crystal	symmetry	case	theory	remark	magnetic moment per atom [Bohr magnetons per atom]	experimental value
TaMo$_{3}$Se$_{6}$Te$_{2}$	P3m1	-	rev-vdW-DF2	-	0.0	-
Sr$_{2}$FeZnO$_{6}$	Fm-3m	-	PBEsol	-	0.4	-
Hf$_{3}$FeIr$_{2}$	P4/mmm	(001) plane strained biaxially by -2.4%	PBEsol	doubtful	0.1	-
CrIr$_{2}$Sn	Fm-3m	-	HLE17	-	1.1	-
TiFe$_{2}$In	P4/mmm	uudd state	TM	-	0.0	-
MnIrZn$_{4}$	C2/m	+1.5% strain along the [100] axis, no transverse cell relaxation	HSE06	-	0.0	-
HfFe$_{2}$	Fd-3m	uudd state	LDA	-	0.0	HfFe2 (Fd-3m): saturation moment per atom = 1.12 μB (4.2 K, saturation magnetization)
Sr$_{2}$Cu$_{2}$CoO$_{2}$Se$_{2}$	I4/mmm	-	r2SCAN	-	0.3	-
CuFeBi	P4/nmm	+1.6% strain along the [001] axis, no transverse cell relaxation	LDA	-	0.8	-
Hf2MnCo3	R-3m	-1.5% biaxial strain in the (0001) plane	r2SCAN	-	0.9	-
Mn$_{3}$P$_{4}$	Immm	-	r2SCAN	-	0.7	-
ZrVS$_{2}$Se$_{2}$	P-6m2	-	r2SCAN+rVV10	-	0.2	-
H$_{4}$CrO$_{2}$Cl$_{2}$	C2/m	moments aligned ↑↑↓	WC	-	0.1	-
RbCuScF$_{6}$	P312	constrained to the RbCuAlF$_{6}$ lattice	rSCAN	-	0.1	-
Fe3Al	Fm-3m	-3.6% uniaxial strain along [111], other dimensions held	PBEsol+SOC	-	1.4	unstrained Fe3Al (Fm-3m): saturation moment per atom = 1.3 μB
Co$_{2}$PdPt$_{4}$	I4mm	-	HSE06	-	0.9	-